Simulation summary

Within DFT (r2SCAN), Cd2HgO3 (C2/m) is found to have a ΔHf of -0.92 eV per atom.
NiSeTe (P2_13) was studied in LDA+U, where its average volume per atom equals 17.6 A^3/atom.
Ti2NbB4 (Immm) was studied in DFT (r2SCAN), where its DOS within ~0.2 eV of EF equals 0.283 states/eV per atom.
Ti2Rh2ZnCu (C2/m) was studied in WC, where its DOS within ~0.2 eV of EF equals 0.671 states/eV per atom.
Within DFT (PBEsol), BaHgAsF (P4/nmm) is found to have a single-crystal elastic constant C44 of 10.37 GPa, a ν (Hill average) of 0.350, a longitudinal wave speed cL in a polycrystal of 3.040 km s⁻¹, an isotropic aggregate VS of 1.461 km s⁻¹ and an elastic-constant Debye temperature TD of 173.2 K.
Within r2SCAN+D3(BJ), BaAsTe2F (C2/m) (in the BaSbTe2F lattice) is found to have a ⟨dNN⟩ of 2.626 Å and an average As-site bond length (4 nearest neighbors) of 2.902 Å.
ScTiCu2Si2 (P21/m) was studied in DFT (PBEsol), where its DOS within ~0.4 eV of EF equals 0.526 states/eV per atom.
CaNiN (P4/mmm) (uniaxial strain ∥ [001]: +1.6%) was studied in DFT (r2SCAN), where its average volume per atom equals 15.0 A^3/atom. As measured, unstrained CaNiN (P42/mmc) has a volume of 14.98 Å³/atom (diffraction).
La2STeH2 (P-3m1) (uniaxial strain ∥ [1-100]: +3%) was studied in hybrid DFT (HSE06), where its cell parameter a equals 4.220 Å, its cell length c equals 8.112 Å, its mass per unit volume equals 5.939 g/cm3, its ⟨dNN⟩ equals 2.640 Å, its minimum distance from S to its nearest neighbors equals 3.012 Å and its maximum first-shell S–neighbour separation r_max equals 3.080 Å.
Within hybrid DFT (HSE06), Ga2AlB2As5 (Cm) (biaxially strained by +1% in the (010) plane) is found to have a calculated bandgap energy of 1.12 eV.
Within Stillinger-Weber (force field), Hg4S2SeTe (P3m1) is found to have a lowest ω_opt(Γ) (< 0 if imaginary) of 17.05 1/cm.
Ni5Pd (P4/mmm) (spin-polarized, FM) was studied in DFT (r2SCAN), where its cell parameter a equals 2.550 Å, its cell length c equals 10.46 Å, its mass per unit volume equals 9.759 g/cm3 and its ⟨dNN⟩ equals 2.462 Å.
C24H28N2O4 (C2/c) (at 3 GPa) was studied in r2SCAN+D3(BJ), where its calculated bandgap energy equals 1.54 eV.
ZrTaSTe3 (P3m1) (biaxially strained by -3% in the (0001) plane) was studied in SCAN+rVV10 (remark: doubtful), where its E_strain equals 14.71 meV per atom.
Mo2Ni2Ge3Si (Pm) was studied in DFT-LDA (remark: doubtful: it includes the strain energy of another functional's geometry), where its ΔHf equals -0.18 eV per atom.
Within DFT (r2SCAN), USb2 (P4/nmm) (uniaxial strain ∥ [100]: +1.5%) is found to have a net magnetization of 0.00 Bohr magnetons per atom.
Sn8GePb7 (P-4) (biaxially strained by -2.4% in the (110) plane) was studied in DFT (PBEsol), where its DOS within ~0.4 eV of EF equals 0.203 states/eV per atom and its mean in-plane stress σ∥ (positive = tensile) equals -1.443 GPa.
pyrite-type GeN2 (ε = -3% along [111], all other strain components zero) was studied in PET-MAD-S 1.6 (machine-learned potential), where its E_strain equals 13.75 meV per atom and its σ (uniaxial, tension positive) equals -17.47 GPa.
Within SevenNet-0 (machine-learned potential), MnPt2Ni8 (C2/m) is found to have a compression modulus of 234 GPa.
MgPd4Ag4 (I4/mmm) (biaxially strained by +3% in the (110) plane) was studied in MACE-MPA-0 (machine-learned potential), where its average volume per atom equals 16.9 A^3/atom.
VPd5As (P4/mmm) was studied in PBEsol+SOC, where its net magnetization equals 0.26 Bohr magnetons per atom.
Ta4Co (I4/m) was studied in DFT (r2SCAN), where its average volume per atom equals 16.8 A^3/atom.
InGa2TeSe2 (P3m1) (under 0.5 GPa) was studied in M06-HF, where its calculated bandgap energy equals 5.47 eV.
Ca3Ag3BiP2 (P-6) was studied in DFT (PBEsol), where its ΔHf equals -0.69 eV per atom.